Simulation summary

At the r2SCAN meta-GGA level, Cr2Ir (space group Cmcm, #63) ((001) in-plane biaxial strain of -3%) shows a cell length a of 2.589 Å, a cell parameter along the b axis of 13.35 Å, a lattice constant c of 4.252 Å, a D_calc of 13.39 g cm⁻³, an average nearest-neighbor distance ⟨d_NN⟩ of 2.552 Å and a shortest Cr–X distance (X in the first shell) of 2.536 Å.
At the DFT (PBEsol) level, Mn7Ni (space group Pmmm, #47) ((001) in-plane biaxial strain of +1.5%) (remark: doubtful) shows a cell length a of 2.509 Å, a cell parameter along the b axis of 5.014 Å, a lattice constant c of 6.813 Å, a D_calc of 8.588 g cm⁻³, an average nearest-neighbor distance ⟨d_NN⟩ of 2.451 Å and a shortest Ni–X distance (X in the first shell) of 2.469 Å.
According to DFT (PBEsol), Ag2Zn3Ga3 (space group R32, #155) has a cell length a of 7.111 Å, a lattice constant c of 8.658 Å, a D_calc of 8.160 g cm⁻³ and an average nearest-neighbor distance ⟨d_NN⟩ of 2.579 Å.
According to HSE06+D3, Zr2TiPtS8 (space group P2/m) (+3.6% uniaxial strain along [010]) has a cell length a of 6.100 Å, a cell parameter along the b axis of 3.689 Å, a lattice constant c of 11.54 Å, a D_calc of 4.359 g cm⁻³, an average nearest-neighbor distance ⟨d_NN⟩ of 2.470 Å and a shortest Ti–X distance (X in the first shell) of 2.450 Å.
At the r2SCAN meta-GGA level, KLiSe (space group P4/nmm, #129) shows a cell length a of 4.494 Å, a lattice constant c of 7.215 Å, a D_calc of 2.849 g cm⁻³ and an average nearest-neighbor distance ⟨d_NN⟩ of 2.868 Å. Experimentally, it has a = 4.517, c = 7.241 Å (Guinier X-ray powder diffraction).
According to r2SCAN meta-GGA, Co4PdNi (space group Amm2, #38) has a cell length a of 4.055 Å, a cell parameter along the b axis of 2.570 Å, a lattice constant c of 13.19 Å, a D_calc of 9.684 g cm⁻³ and an average nearest-neighbor distance ⟨d_NN⟩ of 2.461 Å.
At the r2SCAN meta-GGA level, HgZn3Se3Te (space group P3m1, #156) shows a cell length a of 4.138 Å, a lattice constant c of 13.85 Å, a D_calc of 6.154 g cm⁻³ and an average nearest-neighbor distance ⟨d_NN⟩ of 2.515 Å.
At the DFT (PBEsol) level, Sc4CoRh5Sn4 (space group Pm, #6) shows a cell length a of 7.619 Å, a cell parameter along the b axis of 4.444 Å, a lattice constant c of 7.701 Å, a D_calc of 8.308 g cm⁻³, an average nearest-neighbor distance ⟨d_NN⟩ of 2.668 Å and a cell angle beta (conventional cell) of 109.7 °.
At the r2SCAN meta-GGA level, Sr2Ir (space group Fm-3m, #225) shows a cell length a of 7.225 Å, a D_calc of 6.472 g cm⁻³, an average nearest-neighbor distance ⟨d_NN⟩ of 3.128 Å and a minimum distance from Ir to any other atom of 3.128 Å.
At the HSE06 hybrid DFT level, InGa3BP5 (space group R3m) (-0.75% biaxial strain in the (11-20) plane) shows a cell length a of 3.777 Å, a lattice constant c of 46.69 Å, a D_calc of 4.204 g cm⁻³, an average nearest-neighbor distance ⟨d_NN⟩ of 2.253 Å, a shortest P–X distance (X in the first shell) of 1.946 Å and a largest P–ligand distance in the first coordination shell of 2.511 Å.
At the r2SCAN+D3(BJ) level, C6HBr2N3O6 (space group C2) (at 1.5 GPa) shows a cell length a of 9.896 Å, a cell parameter along the b axis of 7.880 Å, a lattice constant c of 6.050 Å, a D_calc of 2.672 g cm⁻³, an average nearest-neighbor distance ⟨d_NN⟩ of 1.322 Å and a shortest C–X distance (X in the first shell) of 1.079 Å. In experiments on C6HBr2N3O6 (C2), a = 10.404, b = 8.095, c = 6.319 Å (296.2 K, X-ray diffraction, on the paper's own axes).
According to r2SCAN meta-GGA, NiSi2P3 (space group Imm2, #44) ([001] axis strained uniaxially by +3%) has a cell length a of 3.471 Å, a cell parameter along the b axis of 10.97 Å, a lattice constant c of 5.444 Å, a D_calc of 3.329 g cm⁻³, an average nearest-neighbor distance ⟨d_NN⟩ of 2.220 Å and a shortest Si–X distance (X in the first shell) of 2.261 Å. As measured, NiSi2P3 (Imm2) has a = 3.505, b = 11.071, c = 5.307 Å (X-ray diffraction, on the paper's own axes).
At the HSE06+D3 level, fluorine (space group Cmce, #64) (external pressure of 4 GPa) shows a cell length a of 4.691 Å, a cell parameter along the b axis of 3.186 Å, a lattice constant c of 6.352 Å, a D_calc of 2.659 g cm⁻³, an average nearest-neighbor distance ⟨d_NN⟩ of 1.387 Å and a shortest F–X distance (X in the first shell) of 1.387 Å. In the lab, F2 (solid) at ambient pressure shows a density of 1.9 g/cm³.
According to r2SCAN meta-GGA, Pd6AuCu (space group P4/mmm, #123) ([001] axis strained uniaxially by -2.4%) has a cell length a of 3.947 Å, a lattice constant c of 7.595 Å, a D_calc of 12.62 g cm⁻³, an average nearest-neighbor distance ⟨d_NN⟩ of 2.709 Å, a shortest Cu–X distance (X in the first shell) of 2.682 Å and a largest Cu–ligand distance in the first coordination shell of 2.791 Å.
At the DFT (PBEsol) level, TeS (space group P1, #1) (external pressure of 1.5 GPa) shows a cell length a of 3.957 Å, a cell parameter along the b axis of 4.033 Å, a lattice constant c of 10.52 Å, a D_calc of 5.412 g cm⁻³, an average nearest-neighbor distance ⟨d_NN⟩ of 2.397 Å and a largest S–ligand distance in the first coordination shell of 2.556 Å.
According to DFT (PBEsol), CoAu3In3Sn (space group Pmm2) (no spin) has a cell length a of 3.531 Å, a cell parameter along the b axis of 4.259 Å, a lattice constant c of 10.31 Å, a D_calc of 11.92 g cm⁻³ and an average nearest-neighbor distance ⟨d_NN⟩ of 2.725 Å.